DFT results

Pd2Pt7AuAg (Cm), +0.5% biaxial strain in the (010) plane / MACE-MPA-0 (machine-learned potential) / volume per atom 15.9 A^3/atom
C12H16Cl4N2O6Pt (P-1), at 4 GPa / HSE06+D3(BJ) / volume per atom 9.4 A^3/atom [measured: C12H16Cl4N2O6Pt (P-1) at ambient pressure: volume 11.36 Å³/atom (173 K, diffraction)]
hcp La / HSE12s / volume per atom 40.1 A^3/atom [measured: La (Fm-3m): volume 37.03 Å³/atom (diffraction)]
ZrPd5Ga (P4/mmm), -2% uniaxial strain along [001] / r2SCAN / volume per atom 16.0 A^3/atom
Ta₄CO₂N (P4/mmm, No. 123) / MACE-MPA-0 (machine-learned potential) (remark: doubtful: it relaxed to a cell whose proportions differ from the given one's by over 8%) / volume per atom 11.3 A^3/atom
Cr2Mn3Al (P4/mmm), at 7.5 GPa / rMS-RPBEl / volume per atom 10.9 A^3/atom
yttrium gallium selenide Y₃GaSe₂ (C2/c, No. 15) / PET-OMat-S (machine-learned potential) / volume per atom 24.8 A^3/atom
PdZn2Al (P63/mmc) / optB86b-vdW / volume per atom 15.5 A^3/atom
ZrAgGa (P63/mmc) / optB88-vdW / volume per atom 18.4 A^3/atom
Hf2Pt2S3Se5 (P3m1), +2% uniaxial strain along [1-100] / HSE06+D3 / volume per atom 22.8 A^3/atom
Cr₂Mn intermetallic (C2/m, No. 12), under biaxial strain of -3% in the (010) plane / PBEsol / volume per atom 10.5 A^3/atom
ordered Sc₀.₅Ga₀.₅N (P3̄m1, No. 164) / r2SCAN / volume per atom 10.5 A^3/atom
cobalt nickel silicide Co₂Ni₃Si₁₀ (Immm, No. 71) / PBEsol / volume per atom 12.7 A^3/atom
ordered Cd₀.₄Zn₀.₆Se (I4̄m2, No. 119), under biaxial strain of +3.6% in the (001) plane / r2SCAN+D3(BJ) / volume per atom 25.2 A^3/atom
Sr2Ca2Sb2Se (I4/mmm) / MS1 / volume per atom 35.6 A^3/atom
Cd2Zn5S4Se3 (R3m) / HSE06 / volume per atom 22.8 A^3/atom
stannite Cu₂CdSnTe₄, +3% [110] uniaxial strain / r2SCAN / volume per atom 30.6 A^3/atom
ZnTeSe₂ (C2/m, No. 12) / vdW-DF3-opt2 / volume per atom 23.8 A^3/atom
Sc₄As₂SbSe (P2/m, No. 10) / PET-OMat-S (machine-learned potential) / volume per atom 21.9 A^3/atom
ScI3 (P63/m), started as P63 / rVV10 / volume per atom 40.9 A^3/atom
ZrSiC₂ (R3m, No. 160) / PBEsol / volume per atom 13.2 A^3/atom
C₅H₁₃N₃O₃ (P1̄, No. 2), under biaxial strain of -1% in the (001) plane / rVV10 (remark: doubtful: the cell isn't fully relaxed) / volume per atom 8.7 A^3/atom [measured: unstrained C5H13N3O3 (P-1): volume 9.02 Å³/atom (120 K, diffraction)]
MgCu₂Zn₆ intermetallic (C2/m, No. 12) / PBEsol / volume per atom 13.7 A^3/atom
technetium gold fluoride TcAuF₆ (R3̄, No. 148) / PBEsol (remark: doubtful: two programs disagree under PBEsol) / volume per atom 14.5 A^3/atom
Rb₂NaNF₆ (Fm3̄m, No. 225) / SCAN+rVV10 / volume per atom 13.5 A^3/atom
PS₃F (Pc, No. 7), under biaxial strain of +2.4% in the (100) plane / rev-vdW-DF2 / volume per atom 23.3 A^3/atom
In2Ge2O7 (Fd-3m), -0.75% biaxial strain in the (111) plane / r2SCAN / volume per atom 10.5 A^3/atom [measured: unstrained In2Ge2O7 (C2/m): volume 12.73 Å³/atom (300 K, diffraction)]
In₅Ga₂PSb₆ (R3m, No. 160), under biaxial strain of +2% in the (0001) plane / MACE-MPA-0+D3(BJ) (machine-learned potential) / volume per atom 32.5 A^3/atom
GeBi₂Se₂Te₂ (R3̄m, No. 166), pressurized to 6 GPa / r2SCAN+rVV10 / volume per atom 25.4 A^3/atom
strontium calcium selenide Sr₂CaSe₃ (Cmcm, No. 63) / SevenNet-0+D3(BJ) (machine-learned potential) / volume per atom 28.8 A^3/atom
vanadium silicide VSi (Fm3̄m, No. 225) / PET-OMat-S (machine-learned potential) / volume per atom 14.6 A^3/atom
yttrium carbide YC₂ (C2/m, No. 12) / HSE06 / volume per atom 13.1 A^3/atom [measured: YC2 (I4/mmm): volume 13.95 Å³/atom (diffraction)]